At the hybrid DFT (HSE06) level, LaCe2O4I [P4/mmm, tetragonal] shows a theoretical band gap E_g of 1.9 eV.
At the hybrid DFT (HSE06) level, the Sn 3d5/2 core level of SnGe7 [P-43m] shows a binding energy E_B (E_F = 0) of 482.49 eV.
According to DFT (r2SCAN), Y7Au3 [P6_3mc, hexagonal] has a main component V_zz of the EFG tensor at Au of 38.9 ×10²¹ V/m², an electric field gradient asymmetry η at the gold nucleus of 0.36, a magnitude of the Au quadrupole coupling constant of 515 MHz and a highest pure quadrupole resonance frequency of gold of 263 MHz.
At the r2SCAN+rVV10 shifted to the HSE06 gap level, C17H12N2O [P-1, triclinic] shows a ν_d of 6.6.
At the DFT (r2SCAN) level, SrPtAl9 [P63/mmc] shows a main component V_zz of the EFG tensor at Pt of -5.22 ×10²¹ V/m² and an electric field gradient asymmetry η at the platinum nucleus of 0.00.
At the hybrid DFT (HSE06) level, KCr4VSe8 [P-1] shows a theoretical band gap E_g of 1.0 eV.
According to r2SCAN+U, SrBiFeTiO6 [R3] has a Sr RMS displacement per axis at 298 K of 0.085 Å, a Bi RMS displacement per axis at 298 K of 0.082 Å, a Fe RMS displacement per axis at 298 K of 0.069 Å, a Ti RMS displacement per axis at 298 K of 0.065 Å and an O RMS displacement per axis at 298 K of 0.087 Å.
At the GW (G₀W₀@r2SCAN) level, ilmenite-type CuVO3 [R-3, rhombohedral] shows a theoretical band gap E_g of 0.8 eV.
At the DFT (r2SCAN) level, V2WZn [P4/mmm, tetragonal] shows a convex hull distance ΔE_hull of 67 meV per atom.
At the r2SCAN+SOC level, MoMnCo6 [Pmm2] shows a magnetocrystalline anisotropy constant of 0.082 MJ/m³ and an anisotropy energy E_ani of 0.0068 meV per magnetic atom.
According to r2SCAN+rVV10 with HSE06 band edges, Sm (0001) [P6_3/mmc] deposited on GeTe (11-20) [R3m] (remark: this method failed a lab check: a barrier's change between two metals on one substrate; 4f levels left out) has a hole Schottky barrier of 0.28 eV.
At the r2SCAN+rVV10 level, K6Br5 [C2/m] shows a formation enthalpy of -1.8 eV atom⁻¹.
At the GW (G₀W₀@r2SCAN) level, delafossite CuGaO2 [R-3m] shows a theoretical band gap E_g of 2.5 eV. When it is measured, the band gap is 2.55 eV (powder, optical absorption).
At the r2SCAN+rVV10 level, K8Br4Cl3 [C2/m] shows a DOS effective mass m_d* of the conduction band of 0.85 m_0, an electron effective density of states (Nc) at 300 K of 2e+19 cm^-3, a gap to the next-higher conduction band in the same spin channel of 1.15 eV, a m_h of 3.9 m_0, a hole DOS mass m_dh of 3.4 m_0 and an effective DOS N_v (T = 300 K) of 1.6e+20 cm^-3.
At the r2SCAN+rVV10 level, Cs3Au3As2 [R-3m] shows a main component V_zz of the EFG tensor at Au of -51.6 ×10²¹ V/m², an electric field gradient asymmetry η at the gold nucleus of 0.12, a magnitude of the Au quadrupole coupling constant of 682 MHz and a highest pure quadrupole resonance frequency of gold of 342 MHz.
According to DFT (r2SCAN), SrSeO4 (strontium selenate) [Cmcm, orthorhombic] (at 300 kelvin) has a κ_ph ∥ a of 4.2 W m⁻¹ K⁻¹, a lattice thermal conductivity along [010] of 4.8 W m⁻¹ K⁻¹ and a κ_L along c of 3.8 W m⁻¹ K⁻¹.
At the DFT (r2SCAN) level, BaSrAu4 [P6/mmm, hexagonal] shows a main component V_zz of the EFG tensor at Au of 26.1 ×10²¹ V/m², an electric field gradient asymmetry η at the gold nucleus of 0.00, a magnitude of the Au quadrupole coupling constant of 345 MHz and a highest pure quadrupole resonance frequency of gold of 172 MHz.
At the r2SCAN+SOC level, HfTi5Mn4 [P4/mmm, tetragonal] shows a Hf orbital moment for magnetization along the c axis of -0.030 μB and a μ_orb of Hf (spins ∥ a) of -0.017 μB.
According to HSE06+SOC, BaSr3Bi2O [I4mm] has a thermopower S (undoped, T = 300 K) of 73 μV K⁻¹.
At the DFT (r2SCAN) level, an a-Sc0.9Zr0.1O1.55 gate dielectric on 4H-SiC (remark: a learned potential made the glass) shows a density ρ of the insulating film of 3.889 g/cc and an electronic contribution to the insulator's dielectric constant of 4.226.
According to DFT (r2SCAN), TiPt2 [Cmcm, orthorhombic] has a main component V_zz of the EFG tensor at Pt of -16.5 ×10²¹ V/m² and an electric field gradient asymmetry η at the platinum nucleus of 0.14.
According to r2SCAN with HSE06 band edges, a Co atom occupying a Ti lattice site (Co_Ti) in Ca2Ti3O8 [C2/m, monoclinic] (2a site at x = 0, y = 0, z = 0, growth conditions giving the lowest defect formation energy) (remark: further charges may be stable) has an E_form at the VBM (q = +1) of -0.22 eV.
At the DFT (r2SCAN) level, the 193Ir Mössbauer effect in SrMnIrP2 [I-4m2, tetragonal] shows a QS(Ir) of 2.53 mm/s, a main component V_zz of the EFG tensor at Ir of 16.4 ×10²¹ V/m² and an electric field gradient asymmetry η at the iridium nucleus of 0.00.
At the GW (G₀W₀@r2SCAN) level, NaCuTe [P4/nmm] shows a theoretical min. direct gap of 1.93 eV, a theoretical electronic band gap E_g with SOC included of 1.77 eV and a theoretical lowest direct energy gap with spin–orbit effects of 1.77 eV.
At the r2SCAN+U level, Ba2CuOsO6 [I4/mmm, tetragonal] shows a main component V_zz of the EFG tensor at Os of -10.8 ×10²¹ V/m², an electric field gradient asymmetry η at the osmium nucleus of 0.00, a magnitude of the Os quadrupole coupling constant of 225 MHz and a highest pure quadrupole resonance frequency of osmium of 112 MHz.
According to r2SCAN with HSE06 band edges, interstitial N in InGaN2 [I-42d] (in equilibrium with the phases into which the crystal would decompose) (remark: further charges may be stable) has an E_form at the VBM (q = +3) of 1.62 eV.
At the r2SCAN+SOC level, BiIn2GaS6 [P2_1/m, monoclinic] shows a n_i at 900 K of 2.3e+15 cm^-3.
According to r2SCAN+SOC, TiCrB4 [P6/mmm, hexagonal] has a Cr orbital moment for magnetization along the c axis of -0.018 μB and a μ_orb of Cr (spins ∥ a) of -0.017 μB.
According to DFT (r2SCAN), Sr8ZnIn2 [C2/m, monoclinic] has a magnitude of the In quadrupole coupling constant of 153 MHz and a highest pure quadrupole resonance frequency of indium of 24.5 MHz.
According to DFT (r2SCAN), Ta2NbAu [Cmmm, orthorhombic] has an electric field gradient asymmetry η at the tantalum nucleus of 0.05.
At the r2SCAN+rVV10 with HSE06 band edges level, BaZrN2 (001) [P4/nmm]/PdSe2 (001) [Pbca] shows a conduction band step from PdSe2 to BaZrN2 of 1.51 eV.
According to DFT (r2SCAN), Sr5NbN4F2 [Amm2] has an electron effective mass along the c axis of 0.90 m_0, an electron effective mass along b of 1.0 m_0 and an effective mass of electrons along the crystallographic a axis of 3.1 m_0.